Simulation summary

[PET-OMAD-S (machine-learned potential)] Ca3SnTe4 (space group I-42m): volume per atom = 43.4 Å3/atom
[optPBE-vdW] Ga2In2As2PSb (space group P2): volume per atom = 27.7 Å3/atom
[DFT (PBEsol)] L12 TaRh3 (space group #221), +2.4% [001] uniaxial strain: volume per atom = 14.4 Å3/atom [measured: unstrained TaRh3 (Pm-3m): volume 14.38 Å³/atom (diffraction)]
[SevenNet-0 (machine-learned potential)] Cl1 H4 Na5 (space group #71): volume per atom = 16.6 Å3/atom
[DFT (r2SCAN)] Hf5 Sc1 (space group #189): volume per atom = 22.5 Å3/atom
[DFT-LDA] CaZnAl2 (space group R-3m): volume per atom = 20.4 Å3/atom
[vdW-DF-C09] Fe1 Ga1 Ir1 Ti1 (space group #216): volume per atom = 13.2 Å3/atom
[r²SCAN+D3(BJ)-ATM] K1 Rb1 Sn1 Zn1 (space group #11), +2.4% (001) biaxial strain: volume per atom = 37.1 Å3/atom
[DFT-LDA] ordered CdSe0.5Te0.5 (space group #156): volume per atom = 30.5 Å3/atom
[DFT (r2SCAN)] Ca1 Mg2 Te3 (space group #164): volume per atom = 28.3 Å3/atom
[r²SCAN-L] AuCuZn (space group P3m1): volume per atom = 14.7 Å3/atom
[DFT (PBEsol)] Al1 P1 S1 Zn1 (space group #160), -1% (10-10) biaxial strain: volume per atom = 19.5 Å3/atom